Bi₂Sb₂Se₃Te₃ (space group Cm), nanosheet, 2 layers by vdW-DF-C09 (remark: doubtful) => ionization potential (IP) 5.58 eV
Ta₂NbN₃ (space group Imm2) by MACE-MPA-0 (machine-learned potential) (remark: without LO-TO splitting) => maximum zone-center phonon frequency (no LO-TO splitting) 550 cm⁻¹
Li₄PH (space group I4₁/a) by DFT-PBEsol => effective mass of electrons 0.33 m₀
tantalum carbide (TaC) (space group I4/mmm), neutral O interstitial (Oᵢ), under -1.6% of biaxial strain in the (001) plane, 32-atom cell by DFT-PBE => greatest distance moved by any host atom 0.343 angstrom
TiPtSi (space group Pnma) by DFT-PBEsol => cell parameter a 6.302 angstrom, lattice parameter b 3.780 angstrom, length of lattice vector c 7.326 angstrom; vs experiment: a = 6.336, b = 3.802, c = 7.337 Å (powder XRD, on the paper's own axes)
WNbS₃Te (space group P3m1), Fe substituting for Nb (FeNb), 1 in 4 by PBE+D3(BJ) (remark: doubtful) => substitutional energy 0.83 eV
GaAl4Sb5 (space group R3m) by DFT-PBEsol => enthalpy of formation -0.11 eV/atom
Se (space group P3121), Bi substituting for Se, 1 in 27 by PBE+D3(BJ) => substitutional energy -0.05 eV
GeBiSbTe₄ (space group R3m), nanosheet, 2 layers by DFT-HSE06 => calculated bandgap energy 0.84 eV; vs experiment: bulk GeBiSbTe4 (trigonal, R-3m): band gap 0.2 eV
Sb₄SeTe₅ (space group C2/m), Zn substituting for Sb (ZnSb) (next to 3 Se and 3 Te), 1 in 12 by PBE+D3(BJ) => substitutional energy 0.21 eV
pyrite-type palladium diarsenide(001) slab, 8.9 Å film by DFT-PBE => average DOS within approximately ±0.2 eV of the Fermi level 0.423 states/eV per atom
Cs₂CdS₂O₆ (space group R3̄m) by SevenNet-l3i5+D3(BJ) (machine-learned potential) => Hill shear modulus 16.28 GPa, polycrystalline Young's modulus (Hill) 41.80 GPa, elastic stiffness constant C11 78.09 GPa, elastic stiffness constant C12 39.07 GPa, elastic stiffness constant C13 17.89 GPa, elastic stiffness constant C33 29.96 GPa
TaNbC (space group P3m1), Cr substituting for Nb (CrNb), 1 in 9 by DFT-PBE => average DOS within approximately ±0.4 eV of the Fermi level 0.407 states/eV per atom
Hf₂TaS₅Se (space group Cm), nanosheet, 2 layers by DFT (LDA) => calculated bandgap energy 0.00 eV
Rb₂SnBr₃Cl₃ (space group Fmm2) by DFT-HSE06 => calculated HOMO-LUMO gap 2.847 eV
WMoS₂Se₂ (space group P6̄m2), Br substituting for S (BrS), 1 in 8 by DFT (LDA) => calculated largest energy gap near the Fermi level 0.461 eV, calculated HOMO-LUMO gap 0.000 eV; vs experiment: WMoS2Se2 (alloy, P63/mmc): optical gap 1.74 eV (nanostructure, UV-Vis absorbance)
BiSb₃Te₂Se₄, nanosheet by revPBE => calculated bandgap energy 0.53 eV
antimony(III) telluride (Sb₂Te₃) (space group R3̄m), nanosheet, 1 layer by DFT-HSE06 => electron affinity (EA) 4.08 eV
SrGa₂Al₂ (space group Imm2) by DFT-PBEsol => cell parameter a 4.369 angstrom, lattice parameter b 4.457 angstrom, length of lattice vector c 10.93 angstrom
HfTiSiGe (space group Pm) by MACE-MPA-0 (machine-learned potential) => K_0 142 GPa
ZrHfO₄ (space group P4̄m2), neutral Hf-on-Zr antisite (HfZr), 48-atom cell by PBE0@PBE => calculated largest energy gap near the Fermi level 7.013 eV, calculated HOMO-LUMO gap 7.013 eV
In₂Ga₂P₃Bi (space group Cm) by DFT-PBEsol => enthalpy of formation -0.13 eV/atom
PdRu₃ (space group Pm3̄m) by DFT-PBEsol => average DOS within approximately ±0.2 eV of the Fermi level 1.157 states/eV per atom, average Fermi velocity 5.203 10⁵ m/s
SnGeSe₂ (space group Pmc2₁), neutral vacant Se site (VSe) (next to 1 Ge and 2 Sn), 32-atom cell, from the pure elements by rVV10 => defect formation energy 1.97 eV
open-framework silicon (Si24), neutral interstitial Si (Siᵢ), 36-atom cell by optB86b-vdW => calculated HOMO-LUMO gap 0.000 eV
Na3AlP2 (space group C2/c) by RPBE => calculated largest energy gap near the Fermi level 1.601 eV, calculated HOMO-LUMO gap 1.601 eV
NbWS₂Se₂ (space group P6̄m2), Bi substituting for Nb (BiNb), 1 in 4 by DFT (LDA) => average DOS within approximately ±0.4 eV of the Fermi level 0.368 states/eV per atom
t-hafnia(100) slab, 7.1 Å film by optB88-vdW => ionization potential (IP) 6.37 eV
Cu₂Zn(100) slab (space group C2/m), 11.8 Å film by DFT (LDA) => average DOS within approximately ±0.2 eV of the Fermi level 0.307 states/eV per atom
Sr₂LaTaAs₄(100) slab (space group C2/m), 21.4 Å film by PET-MAD-S 1.6 (machine-learned potential) => surface energy σ 1.29 J m⁻²
W2S3Se (space group Cm) by PBE+D3(BJ) => enthalpy of formation -0.85 eV/atom
MgHgCd2Te4 (space group I-4) by DFT-PBEsol => volume per atom 34.0 Å^3/atom